| Crystal | Symmetry | Case | Method | Remark | Result | experimental value |
|---|---|---|---|---|---|---|
| tetragonal ZrO₂ | - | +1.5% uniaxial strain along [001] | PET-OMat-S (machine-learned potential) | without LO-TO splitting | highest zone-center phonon 621 cm-1 | unstrained ZrO2 (tetragonal, P42/nmc): highest zone-centre phonon = 648 cm⁻¹ (powder, Raman spectroscopy) |
| Mo1 Nb1 Re2 | C2/m, #12 | - | r²SCAN | - | formation energy -0.1 eV/atom | - |
| Co7 Ir3 | P3m1, #156 | at 5 GPa | r²SCAN | - | density of states within about 0.2 eV of the Fermi level 0.860 states/eV per atom; spin polarisation near the Fermi level -37.91 %; largest spin moment on one atom 2.000 μB | - |
| Ga1 Li3 Sr1 Te4 | P-43m, #215 | - | SevenNet-0+D3(BJ) (machine-learned potential) | - | bulk modulus 25 GPa | - |
| ordered In₀.₅Ga₀.₂₅Al₀.₂₅As₀.₇₅P₀.₂₅ | Cm, #8 | - | PBE0@PBE | - | theoretical smallest direct gap 1.873 eV | - |
| ordered Cs₀.₅Rb₀.₅InCl₃ | F-43m, #216 | - | HSE06@PBE | - | theoretical band gap 2.1 eV | - |
| Lu1 O3 Y1 | P3m1, #156 | +2.4% uniaxial strain along [0001], other dimensions held | GGA-PBEsol | - | lowest optical phonon at the zone centre (negative if imaginary) 116.9 cm⁻¹; mean electronic relative permittivity 4.417; long-wavelength refractive index (mean over directions) 2.102; birefringence (extraordinary less ordinary index) -0.045 | - |
| O3 Pb1 Ti1 | Amm2, #38 | +1% biaxial strain in the (001) plane | MACE-MPA-0 (machine-learned potential) | - | volume 13 Å³/atom | unstrained O3 Pb1 Ti1 (P4mm): volume = 12.68 Å³/atom (298 K, diffraction) |
| ordered In₀.₅Ga₀.₅As | Amm2, #38 | - | GGA-PBE | - | bulk modulus 53 GPa | - |
| Hf2 K1 La1 O6 | I-42m, #121 | -1.5% uniaxial strain along [001] | GGA-PBE | - | theoretical band gap 4.0 eV | - |
| Pt3 S1 Se7 Ti1 | P3m1, #156 | +2.4% biaxial strain in the (11-20) plane, other dimensions held | PBE+D3(BJ) | - | mean distance to the nearest neighbour 2.520 Å; shortest distance from Ti to its first shell of neighbours 2.480 Å; longest distance from Ti to its first shell of neighbours 2.675 Å | - |
| AlIn4GaTe3Se3 | - | sheet | HSE06@PBE | doubtful | electron affinity 3.7 eV | - |